Calculated properties

Within r2SCAN+SOC, GaRh6V [No. 123] is found to have a density of states within about 0.4 eV of the Fermi level of 0.830 states/eV per atom.
AuGeP2 [No. 122] was studied in DFT-HSE06, where its density of states within about 0.2 eV of the Fermi level equals 0.415 states/eV per atom.
Within DFT (LDA), Zn2Cd3SeTe4(100) surface [No. 119] (4.4 Å thin film) is found to have a calculated smallest direct gap of 1.732 eV.
Within DFT (LDA), C incorporated on the N sublattice (site 3 of 5) in Ga5InN5Sb [No. 156] (1 out of 15) is found to have a density of states within about 0.4 eV of the Fermi level of 0.175 states/eV per atom.
Al4Cu4WTa3 [No. 8] was studied in HISS, where its density of states within about 0.4 eV of the Fermi level equals 0.264 states/eV per atom.
Within HSE03, Ag2ScY3(110) surface [No. 123] (7.5 Å thin film) is found to have a work function of 3.09 eV.
Within DFT-HSE06, a neutral Ge-on-Si antisite (site 4 of 5) in GeSi2 [P-4m2] (48-atom cell, Si-rich) (remark: doubtful: it includes the strain energy of another functional's geometry) is found to have a formation energy of -0.01 eV.
Within DFT-r2SCAN, the (010) surface of YScSb2 [Pmmn] (12.0 Å film) is found to have a calculated band gap of 0.00 eV.
Within DFT-r2SCAN, Zn2PdZr3 [No. 123] is found to have a formation energy of -0.40 eV/atom.
Ag2CaSiSe4(100) surface [No. 23] (7.0 Å thin film) was studied in r2SCAN+D3(BJ), where its electron affinity equals 4.00 eV.
Ir incorporated on the Pt sublattice in BiInPt2Ti2 [No. 43] (1 out of 8) was studied in r2SCAN0 (remark: doubtful: the k-mesh, or the interpolation on it, may be too coarse), where its calculated widest gap near the Fermi level equals 1.199 eV.
Within DFT-r2SCAN, Ga2AgRhLa(100) surface [No. 129] (4.3 Å thin film) is found to have a surface energy of 1.10 J/m2.
Cl incorporated on the C sublattice (site 1 of 2) in Ti5C4O [No. 166] (1 out of 16) was studied in r2SCAN+rVV10, where its density of states within about 0.4 eV of the Fermi level equals 0.306 states/eV per atom.
zincblende MgSe was studied in PET-OMat-S (machine-learned potential), where its volume equals 27.0 Å³/atom.
Within PET-OMAD-S (machine-learned potential), LaMg4Ba3(110) surface [No. 123] (8.8 Å thin film) is found to have a surface energy of 0.38 J/m2.
Within r2SCAN+rVV10, ZnCo2Ge(110) surface [No. 123] (8.0 Å thin film) is found to have a work function of 4.91 eV.
Within DSH, Hg incorporated on the Cd sublattice in CsNiCl3-type CdCsBr3 (1 out of 12) is found to have a calculated widest gap near the Fermi level of 5.367 eV and a calculated gap between filled and empty levels of 5.367 eV. As measured, undoped CdCsBr3 (P63/mmc) has an optical gap of 4.1 eV (experimental value quoted from earlier work).
Zn2La3(110) surface [No. 139] (7.9 Å thin film) was studied in r2SCAN+SOC, where its work function equals 2.97 eV.
Within DD-r2SCANH, Si incorporated on the O sublattice in 2H-NiBaO3 (1 out of 18) is found to have a calculated gap between filled and empty levels of 1.893 eV, a net spin moment of the cell of 4 μB and a largest spin moment on one atom of 0.950 μB.
Within DFT-PBEsol, LaYGa2 [P4/mmm] is found to have a density of states within about 0.2 eV of the Fermi level of 0.534 states/eV per atom, a mean Fermi velocity of 4.022 10⁵ m/s, a shear modulus (Hill average) of 33.66 GPa, a Young's modulus (Hill average) of 86.16 GPa, an elastic constant C11 of 87.39 GPa and an elastic constant C12 of 53.71 GPa.
Al2In3NP4(010) surface [No. 8] (3.9 Å thin film) was studied in DFT-r2SCAN, where its electron affinity equals 3.49 eV.
Within HSE06+BSE, SnMg2GeN4 [No. 7] is found to have a refractive index at 589 nm with excitons of 2.396.
Within r2SCAN+SOC, Hg incorporated on the Zn sublattice (site 2 of 2) in Zn3NiZr4 [No. 123] (1 out of 12) (remark: doubtful: it includes the strain energy of another functional's geometry) is found to have a substitution energy of 0.26 eV.
Within MACE-MPA-0 (machine-learned potential), neutral interstitial B in Bi2AgPtO6 [No. 146] (30-atom cell, μ_i = μ_i(pure element)) is found to have a formation energy of -2.95 eV.